Simulation summary

* InHF (F$\bar{4}$3m, no. 216): SevenNet-0 (machine-learned potential) (remark: without LO-TO splitting) highest zone-center phonon 672 cm⁻¹
* Hf$_{2}$N (dihafnium nitride) (P4$_{2}$/mnm, no. 136), (001) biaxial strain, ε = +1.2%: SevenNet-l3i5 (machine-learned potential) (remark: without LO-TO splitting) highest zone-center phonon 451 cm⁻¹
* Ta$_{5}$NbN$_{6}$ (Imm2, no. 44): PET-OMat-S (machine-learned potential) (remark: without LO-TO splitting) highest zone-center phonon 672 cm⁻¹
* Na$_{3}$P (sodium phosphide) (Fm$\bar{3}$m, no. 225): PBEsol (remark: without LO-TO splitting) highest zone-center phonon 202 cm⁻¹
* δ-AuSn (P6$_{3}$/mmc, no. 194), strained +1.5% in shear between [0001] and [11$\bar{2}$0]: PBEsol (remark: without LO-TO splitting) highest zone-center phonon 162 cm⁻¹
* rock-salt AgBr (Fm-3m), +1% biaxial strain in the (111) plane, other dimensions held: GFN1-xTB (tight binding) (remark: without LO-TO splitting) highest zone-center phonon 56 cm⁻¹; vs observed: unstrained AgBr (Fm-3m): highest zone-centre phonon 85 cm⁻¹ (25 K, far-infrared reflection)
* Li$_{2}$PbSn (P4/mmm, no. 123), uniaxial strain ε = -3% along [110]: MACE-MPA-0 (machine-learned potential) (remark: without LO-TO splitting) highest zone-center phonon 271 cm⁻¹
* SnSiC$_{2}$ (P6$_{3}$mc, no. 186): PBE (remark: without LO-TO splitting) highest zone-center phonon 856 cm⁻¹
* rutile HfO2 (P42/mnm): CHGNet 0.3.0 (machine-learned potential) (remark: without LO-TO splitting) highest zone-center phonon 759 cm⁻¹; vs observed: HfO2 (P21/c): highest zone-centre phonon 773 cm⁻¹ (Raman scattering)
* MgZnAsBr (R3m, no. 160): MACE-MPA-0 (machine-learned potential) (remark: without LO-TO splitting) highest zone-center phonon 340 cm⁻¹
* Bi2SSeTe, 2D sheet: PBE+D3(BJ) (remark: without LO-TO splitting) highest zone-center phonon 232 cm⁻¹
* HgSiNBi (P3m1): MACE-MPA-0 (machine-learned potential) (remark: without LO-TO splitting) highest zone-center phonon 727 cm⁻¹
* CaF2-type cobalt disilicide, +2.4% strain along [111], no Poisson relaxation: GFN1-xTB (tight binding) (remark: without LO-TO splitting) highest zone-center phonon 316 cm⁻¹
* TaCo$_{2}$Al (P4/mmm, no. 123): SevenNet-l3i5 (machine-learned potential) (remark: doubtful: it relaxed to a cell whose proportions differ from the given one's by over 8%; without LO-TO splitting) highest zone-center phonon 281 cm⁻¹
* GaAlNP (P3m1, no. 156): PBEsol (remark: without LO-TO splitting) highest zone-center phonon 664 cm⁻¹
* LiAg$_{2}$ (P2/m, no. 10), uniaxial strain ε = +1% along [010]: SevenNet-l3i5 (machine-learned potential) (remark: without LO-TO splitting) highest zone-center phonon 353 cm⁻¹
* LaAgLi (P$\bar{6}$m2, no. 187): vdW-DF (remark: without LO-TO splitting) highest zone-center phonon 350 cm⁻¹
* TiV (Cmmm, no. 65), keeping the TiNb lattice: PBEsol (remark: without LO-TO splitting) highest zone-center phonon 188 cm⁻¹
* C15 ZrZn$_{2}$: r2SCAN (remark: without LO-TO splitting) highest zone-center phonon 268 cm⁻¹
* Ba2AlNbO6 (P4/mmm): PBE (remark: without LO-TO splitting) highest zone-center phonon 642 cm⁻¹
* MoS2, sheet, -0.8% uniaxial strain in its plane, at right angles to a shortest lattice vector: PBE (remark: without LO-TO splitting) highest zone-center phonon 460 cm⁻¹
* PbGe$_{4}$Se$_{2}$Te$_{3}$ (I4mm, no. 107): PET-OMat-S (machine-learned potential) (remark: without LO-TO splitting) highest zone-center phonon 200 cm⁻¹
* Hf$_{2}$ZrTiS$_{8}$ (I$\bar{4}$2m, no. 121): SevenNet-0 (machine-learned potential) (remark: without LO-TO splitting) highest zone-center phonon 348 cm⁻¹
* SrZrO3 (Pm-3m), at 20 GPa: MACE-MPA-0 (machine-learned potential) (remark: without LO-TO splitting) highest zone-center phonon 707 cm⁻¹